Computed values

fluorite-type PtSn2, -0.75% equibiaxial strain in (111)
functional: r²SCAN
cell volume per atom: 22.6 Å^3/atom
experimental value: unstrained PtSn2 (Fm-3m): volume 22.25 Å³/atom (diffraction)

Sc4PdCu2Ga (R-3m)
functional: r²SCAN
average DOS within approximately ±0.2 eV of the Fermi level: 0.671 states/eV per atom

AgCu2AsS4 (Pmn21)
functional: r²SCAN
calculated energy band gap: 0.51 eV

MnAlSn (P4/nmm), AFM ↑↓↑↓
functional: r²SCAN
remark: doubtful
energy relative to the solution from a ferromagnetic initial guess: 36.48 meV per Mn atom

CaZn3Se3Te (R3m)
functional: r²SCAN
E_f: -0.99 eV atom⁻¹

Fe2Pd3Ni3 (Pm), -0.75% equibiaxial strain in (001)
functional: LAK
total magnetic moment per atom: 1.16 μB per atom

Ge5S2SeTe2 (I4mm)
functional: HSE06
calculated energy band gap: 0.60 eV

pyrochlore calcium pyrotantalate, uniaxial strain ε = +0.5% along [110]
functional: PBEsol
calculated energy band gap: 2.35 eV

Fe3Co4Sn2 (P-3m1)
functional: PBEsol
cell parameter a: 4.129 Å
lattice parameter c: 7.711 Å
density: 9.346 g/cm3
mean nearest-neighbour distance: 2.513 Å

V6SnPb (Pm-3)
functional: SevenNet-0 (machine-learned potential)
bulk modulus: 145 GPa

Sc2FeGa4Sn2 (I4/mmm), +1.5% biaxial strain in the (001) plane
functional: MACE-MPA-0 (machine-learned potential)
strain energy Es: 3.265 meV per atom
mean biaxial stress (tension positive): 1.727 GPa

Zr2N2Te (Immm)
functional: LDA
onset of the high-absorption region (α ≥ 10/μm): 2.234 eV
R(589 nm): 37.08 %
refractive index at a wavelength of 589 nm: 4.101
k at 589 nm: 0.228
refractive index at a wavelength of 193 nm: 2.062
k at 193 nm: 1.565

C2H6Te6 (P2_1/c)
functional: LDA
remark: doubtful: it includes the strain energy of another functional's geometry
E_f: 0.44 eV atom⁻¹

Mo2ReSSe5 (Cm), at p = 4 GPa
functional: r2SCAN+D3(BJ)
cell volume per atom: 18.5 Å^3/atom

CsHg2InTe4 (I222)
functional: DD-r2SCANH
calculated minimum direct band gap: 2.419 eV

Co3FePdNi3 (P4mm)
functional: r²SCAN
remark: doubtful: the cell isn't fully relaxed
E_f: 0.00 eV atom⁻¹